Calculated properties

Formula; Space group; Case; Method; Remark; Average volume per atom [Å³ per atom]; lab value
rhombohedral ordered In2.5Al0.5Sb0.5P3.5; R3m, rhombohedral; -; PET-MAD-S 1.6 (machine-learned potential); -; 25.7; -
TaVB4; Pmma; -; DFT (r2SCAN); -; 8.5; -
rhombohedral SnLa2SrO6; R3, rhombohedral; -; DFT (r2SCAN); -; 15.8; -
B1 InN; -; -; DFT-LDA; -; 12.3; InN (P63mc): volume = 15.39 Å³/atom (diffraction)
trigonal Cu2AsCl; P3m1, trigonal; -; PBEsol+D3(BJ); -; 15.7; -
monoclinic Ni6PtCoSi8; Pm, monoclinic; -; MACE-MPA-0 (machine-learned potential); -; 12.4; -
ZrCo2Ge3; I4/mmm; -; DFT (r2SCAN); -; 15.1; -
orthorhombic Cd12RbCs2As9; Cmmm, orthorhombic; -; DFT (PBEsol); -; 26.6; -
CaC2-type YC2; -; +1% uniaxial strain parallel to [110]; DFT-LDA; -; 13.1; unstrained YC2 (I4/mmm): volume = 13.95 Å³/atom (diffraction)
Sr2IrPtGa4; Amm2; -0.75% biaxial strain in the (001) plane; PET-MAD-S 1.6 (machine-learned potential); -; 21.5; -
WCrNi6; Pmm2; -1% uniaxial strain along [010]; DFT (PBEsol); -; 11.0; -
monoclinic ordered AgAlS1.5Te0.5; C2, monoclinic; -0.8% uniaxial strain parallel to [001]; DFT (PBEsol); -; 22.7; -
orthorhombic Sn2CoNiPd4; Pmmm, orthorhombic; -; SevenNet-0 (machine-learned potential); -; 15.4; -
rhombohedral Pb2CoPtO6; R-3, rhombohedral; -; DFT (r2SCAN); -; 12.2; -
Pd3Cu3Au2; Cmmm; +1% biaxial strain in the (001) plane; EAM (force field); -; 14.4; -
tetragonal MnRb3O4; I-42m, tetragonal; -; SevenNet-0+D3(BJ) (machine-learned potential); -; 20.8; -
V2Pd3; I4/mmm; -; DFT (r2SCAN); -; 14.1; -
C7H9N; Fdd2; at 0.5 GPa; PET-OMat-S+D3(BJ) (machine-learned potential); -; 8.6; C7H9N (Fdd2) at ambient pressure: volume = 9.48 Å³/atom (120 K, diffraction)
monoclinic ordered In0.4Ga0.6P0.8Sb0.2; Cm, monoclinic; -; PET-OMat-S (machine-learned potential); -; 24.6; -
BaGe3Te4; Pm; -; DFT (PBEsol); -; 30.0; -
rhombohedral Mn4MgS3Se2; R3m, rhombohedral; -; DFT (PBEsol); not the ground state; 22.8; -
orthorhombic SnZn5Ca5Li; Imm2, orthorhombic; -; DFT (r2SCAN); -; 23.3; -
orthorhombic Sn8PtCo; C222, orthorhombic; -; PET-OMat-S (machine-learned potential); -; 23.7; -
C6H14N2; P21/c; +2.25% biaxial strain in the (001) plane; r2SCAN+D3(BJ)-ATM; -; 7.9; unstrained C6H14N2 (P21/c): volume = 8.56 Å³/atom (170 K, diffraction)